DFT results

TaMo2 (space group P63/mmc)
functional: r2SCAN
density of states N(E) averaged over approximately EF ± 0.4 eV: 0.899 states/eV per atom

Ru₂Te₃ (space group No. 148)
functional: SevenNet-0 (machine-learned potential)
Hill-averaged shear modulus GH: 15.56 GPa
Young's modulus E in the Hill approximation: 42.44 GPa
elastic stiffness constant C11: 62.30 GPa
elastic stiffness constant C12: 45.71 GPa
elastic stiffness constant C13: 40.47 GPa
elastic stiffness constant C33: 92.41 GPa

TaNbC₂ (space group No. 187), at 5 gigapascals
functional: mBEEF
density of states N(E) averaged over approximately EF ± 0.2 eV: 0.365 states/eV per atom
average vF: 4.728 10⁵ m/s

Y4Ir7Pb6 (space group Im-3m)
functional: PBEsol
bulk modulus B: 143 GPa

Na₂BeGeSb₂ (space group No. 156)
functional: SCAN
E_f: -0.22 eV atom⁻¹

Mn₂IrRh₂PtAl₂ (space group No. 115), P4̄m2-ordered, unlike-pair fraction 67%
functional: PBEsol
average volume per atom: 13.6 Å3/atom

Ti₃Mo₅ (space group No. 123), (110) in-plane biaxial strain of +2.4%
functional: HSE03
average volume per atom: 15.8 Å3/atom

Y₂Si₂O₇ (space group No. 11), (001) in-plane biaxial strain of -2%
functional: GLLB-SC
calculated bandgap: 9.19 eV

V₃W₅ (space group No. 229), +1.2% uniaxial deformation along [111]
functional: r2SCAN
density of states N(E) averaged over approximately EF ± 0.2 eV: 0.563 states/eV per atom
uniaxial stress σ (positive in tension): 2.738 GPa

HfZrGa₂ (space group No. 109)
functional: PET-MAD-S 1.6 (machine-learned potential)
energy relative to the I4̄m2 ordering: 0.381 meV/atom

D019 Fe₃Ge (space group No. 194), +2.4% uniaxial deformation along [0001]
functional: PET-OMat-S (machine-learned potential)
average volume per atom: 12.1 Å3/atom
experiment: unstrained Fe3Ge (P63/mmc): volume = 12.21 Å³/atom (diffraction)

W₂Sn₃S₃Se₇ (space group No. 156)
functional: r2SCAN+rVV10
volumetric mass density: 6.567 g/cm^3
average nearest-neighbor distance: 2.598 Å
lattice parameter along the a axis: 3.622 Å
c-axis length: 30.55 Å
average W-site bond length (6 nearest neighbors): 2.537 Å

SrYFe₂O₅ (space group No. 123)
functional: N12
density of states N(E) averaged over approximately EF ± 0.2 eV: 0.551 states/eV per atom
spin polarisation of the electronic states near the Fermi level: -44.87 %
maximum site-projected spin moment: 2.561 μ_B

MoPt₄ (space group No. 166)
functional: PBEsol
average volume per atom: 15.0 Å3/atom

BaRhO₆I (space group No. 149), at 15 gigapascals
functional: DD-r2SCANH
calculated bandgap: 4.77 eV

Hg₃SeTe₂ (space group No. 5)
functional: LC-ωPBE
calculated bandgap: 5.71 eV

Nb₂MoO₈ (space group No. 12)
functional: r2SCAN
calculated bandgap: 0.15 eV

LaPtBiO (space group P4/nmm)
functional: HSE06
density of states N(E) averaged over approximately EF ± 0.2 eV: 0.320 states/eV per atom

chalcopyrite CuGaS₂
functional: r2SCAN
hole effective mass mh* harmonically averaged over directions: 0.464 mₑ
experiment: hole mass = 0.69 m_e (chalcopyrite)

InGa3P2Sb2 (space group Cc)
functional: PBEsol
energy relative to the Cmm2 ordering: 6.065 meV/atom

Hf₂NiCu₃AlGa (space group No. 156), at 7.5 gigapascals
functional: r2SCAN
volume strain εV: -4.353 %

KInAs (space group No. 12)
functional: r2SCAN
E_f: -0.58 eV atom⁻¹

ZnRhSi₂ (space group No. 129)
functional: r2SCAN
lattice parameter along the a axis: 3.560 Å
c-axis length: 9.162 Å
volumetric mass density: 6.420 g/cm^3
average nearest-neighbor distance: 2.445 Å
shortest Rh–X distance (X in the first shell): 2.387 Å
longest Rh–X distance (X = first-shell neighbor): 2.700 Å

La₂PdNiSn₂ (space group No. 187)
functional: r2SCAN
remark: doubtful: it relaxed to a cell whose proportions differ from the given one's by over 8%
E_f: -0.76 eV atom⁻¹

KLaSn₂O₆ (space group No. 123)
functional: r2SCAN
remark: doubtful
hole effective mass mh* harmonically averaged over directions: 1.958 mₑ

Cs₃Rb₂CuBiSb (space group No. 160)
functional: LC-ωPBE
calculated Eg (direct): 5.597 eV

UBi₂O₆ (space group No. 164), (0001) in-plane biaxial strain of +1.5%
functional: PBEsol
average volume per atom: 13.9 Å3/atom

Na5CuN2 (space group I4/mmm), -0.5% uniaxial strain along [001]
functional: WC
density of states N(E) averaged over approximately EF ± 0.2 eV: 0.419 states/eV per atom
strain energy Es: 0.205 meV/atom
uniaxial stress σ (positive in tension): -0.583 GPa

CsRbNiC₂ (space group No. 187), in the unit cell of CsRbPtC₂
functional: HSE06
calculated Eg (direct): 1.882 eV

CaO (space group No. 221)
functional: PBEsol
calculated Eg (direct): 2.986 eV
experiment: CaO (NaCl type, Fm-3m): smallest direct gap = 6.88 eV (single crystal, 2 K, direct gap at X point)

Ti₅Se₆ (space group No. 166)
functional: rev-vdW-DF2
average volume per atom: 19.0 Å3/atom

scheelite-type CaMoO4 (space group I41/a)
functional: HSE06@PBE
calculated Eg (direct): 5.234 eV
experiment: band gap = 4.5 eV (tetragonal scheelite, single crystal, optical absorption)